Crystal & Symmetry & Case & Functional & Calculated energy band gap [eV] & measured \\
\hline
TiZrSe2Te2 & P3m1 & under 3 GPa & HSE06+D3(BJ) & 0.00 & - \\
PbCaSn2O6 & P4/mmm & - & GW (G0W0 from HSE06) & 3.88 & - \\
TiHf3O8 & Pm-3m & - & GW (G0W0 from r2SCAN) & 3.01 & - \\
SrMg2PbGe & I4mm & - & r2SCAN meta-GGA & 0.00 & - \\
Cr2Mo2C3 & C2/m & - & HSE06 hybrid DFT & 0.00 & - \\
InB2N3 & P63/m & at 3 GPa & r2SCAN+rVV10 & 2.08 & - \\
Mg6Te5Se & C2/m & applied [001]–[010] shear of +1.2% & r2SCAN meta-GGA & 1.03 & - \\
AlInN2 & Pmc2_1 & - & DFT-LDA & 1.33 & Al0.5In0.5N (alloy, wurtzite, P63mc): optical gap = 2.56 eV (film, sputtered on sapphire, degenerate n-type 10^20-10^21 cm-3, Burstein-Moss shifted) \\
LaGeBi2 & P4/mmm & - & HSE06 hybrid DFT & 0.00 & - \\
RbKMnF6 & F-43m & spins parallel & GW (G0W0 from r2SCAN) & 7.53 & - \\
SnZnAgNaS4 & I-4 & (100)-plane biaxial strain: +1% & TASK & 2.12 & - \\
copper chromium disulfide & P6_3/mmc & - & DFT (PBEsol) & 0.42 & CuCrS2 (R3m): band gap = 0.83 eV (nanostructure, UV-vis-NIR absorption) \\